Simulation summary

Measurements on Cu3Au (Pm-3m) find a volume of 13.08 Å³/atom (diffraction). We ran EAM (force field) on L12 Cu3Au [Pm-3m] and found that its V/N is 13.0 Å³/atom.
When Sc2O2Se [I4/mmm, no. 139] is calculated with DFT (PBE), the V/N is 15.0 Å³/atom.
We ran DFT (r2SCAN) on LuLaO3 [P21/m, no. 11] and found that its V/N is 14.5 Å³/atom.
When PtRuGeSi [P21, no. 4] is calculated with DFT (PBE), the V/N is 14.4 Å³/atom.
When Pd2K3CsCl8 [Fmmm, no. 69] is calculated with DFT (PBEsol), the V/N is 30.5 Å³/atom.
We ran PET-OMat-S (machine-learned potential) on Al2Ga [I4/mmm, no. 139] and found that its V/N is 17.0 Å³/atom.
When HfBaCCl [R3m, no. 160] is calculated with PET-OMat-S (machine-learned potential), the V/N is 21.0 Å³/atom.
We ran DFT (PBEsol) on Al2B4P5N [C222, no. 21] and found that its V/N is 12.9 Å³/atom.